DFT results

| compound | space group | case | functional | remark | result | experiment |
|---|---|---|---|---|---|---|
| bismuth selenoiodide (BiSeI) | Pnma, No. 62 | point defect Te<sub>I</sub>, 1/8 substitution | r2SCAN meta-GGA | - | substitutional energy 1.65 eV | - |
| antimony(III) sulfide (Sb<sub>2</sub>S<sub>3</sub>) | P-1, No. 2 | atomically thin sheet, thickness 1 layer | HSE06+D3 | - | calculated bandgap energy 3.19 eV | bulk Sb2S3 (orthorhombic layered stibnite, Pnma): band gap 1.73 eV (single crystal, UV-visible absorption) |
| Hf3TiBi2P2 | P3m1 | Sb substituting for Bi (next to 6 Hf), 1 in 8 | MGGAC | - | density of states within about 0.4 eV of the Fermi energy 0.319 states/eV per atom | - |
| (100)-oriented SrZnBiSb surface | I4/mmm, No. 139 | 4.5 Å thin film | DFT (PBEsol) | - | surface formation energy 0.55 J m-2 | - |
| GaAl<sub>6</sub>As<sub>7</sub> | R3, No. 146 | point defect Se<sub>As</sub> (site 1 of 3), 1/28 substitution | SCAN | doubtful: it includes the strain energy of another functional's geometry | substitutional energy 0.54 eV | - |
| In<sub>4</sub>GaAl<sub>3</sub>N<sub>8</sub> | Pm, No. 6 | - | HISS | - | calculated largest gap near E<sub>F</sub> 2.818 eV; calculated occupied-unoccupied gap 2.818 eV | - |
| (100)-oriented CuSn<sub>2</sub>GaO<sub>4</sub> surface | C2/m, No. 12 | 11.3 Å thin film | r2SCAN+D3(BJ)-ATM | - | surface formation energy 0.40 J m-2 | - |
| CaV2O6 | C2/c | (001) surface, 11.1 Å film | r2SCAN meta-GGA | - | ionisation energy 7.10 eV | - |
| (110)-oriented NbFe<sub>2</sub>In surface | Fm-3m, No. 225 | 8.6 Å thin film | HISS | - | calculated bandgap energy 0.00 eV | - |
| Ti<sub>3</sub>AgCu<sub>4</sub> | Pmm2, No. 25 | point defect In<sub>Ag</sub>, 1/4 substitution | r2SCAN meta-GGA | - | density of states within about 0.4 eV of the Fermi energy 0.761 states/eV per atom | - |
| Mg2Ge2SbAs2P | C2 | - | PET-OMAD-S (machine-learned potential) | - | bulk modulus 53 GPa | - |
| Ga<sub>6</sub>P<sub>2</sub>AsSb<sub>3</sub> | P3m1, No. 156 | point defect Sb<sub>P</sub>[0] (site 1 of 2), 36-site supercell | r2SCAN meta-GGA | - | average displacement of first-nearest-neighbor atoms away from the defect site 0.199 angstrom; maximum displacement of a host atom from its unrelaxed position 0.205 angstrom | - |
| KNaSn<sub>2</sub>Cl<sub>6</sub> | R3, No. 146 | point defect Na<sub>Sn</sub>[0] (6-fold site), 30-atom host supercell, chemical potentials taken from the elemental phases | DFT (PBEsol) | - | formation energy -1.07 eV | - |
| A15 Nb3Ge | Pm-3n | - | MN12-L | - | density of states within about 0.4 eV of the Fermi energy 1.062 states/eV per atom | - |
| BaPd<sub>3</sub>Ge | Imma, No. 74 | - | GAM | - | density of states within about 0.4 eV of the Fermi energy 0.433 states/eV per atom | - |
| CdPSe<sub>2</sub>S | - | point defect Sb<sub>Se</sub> in a sheet, 1/12 substitution | HSE06 hybrid DFT | doubtful | substitutional energy 1.95 eV | - |